DFT results

When Ga6PN5 (space group No. 157) is calculated with PBEsol, the static permittivity is 12.0.

We ran PBE on AlAsO4 (space group No. 82) and found that its static permittivity is 4.3.

We ran PBE+D3(BJ) on TlSbO2 (space group P4mm) (-1.5% biaxial strain in the (001) plane) and found that its static permittivity is 17.0.

We ran PBE on GaSc2N3 (space group No. 71) (P = 20 GPa) and found that its static permittivity is 43.0.

Experimentally, GaP (F-43m) has a static permittivity of 10.7. We ran PW91 on zinc-blende GaP (space group F-43m) and found that its static permittivity is 12.9.

We ran PBEsol on NbLi3O8 (space group No. 121) and found that its static permittivity is 11.7.

Measurements on HfO2 (phase not stated) find a static permittivity of 21 (approximate value). When HfO2 (space group P42/nmc) is calculated with PBE, the static permittivity is 135.3.

Experiment gives Hf0.5Zr0.5O2 (orthorhombic Pca2_1 (ferroelectric), Pca21) a static permittivity of 32 (film, 10 nm, 300 K, capacitance-electric field measurement). We ran PBEsol on HfZrO4 (space group No. 88) and found that its static permittivity is 55.3.

When unstrained CsCl (Pm-3m) is measured, the static permittivity is 6.68 (4.2 K). When rock-salt CsCl (space group No. 225) (ε_[110] = -2%, uniaxial) is calculated with PBEsol, the static permittivity is 6.0.

When Al2PAs (space group No. 216) is calculated with r2SCAN, the static permittivity is 9.8.

When CO2 (Pa-3) is measured, the static permittivity is 2.12 (polycrystal, 96% dense, time-domain reflectometry). When alpha-cristobalite-like CO2 is calculated with PBEsol, the static permittivity is 7.1.

When NaSi2N3 (space group No. 36) (ε_[010] = -2.4%, uniaxial) is calculated with PBEsol, the static permittivity is 8.3.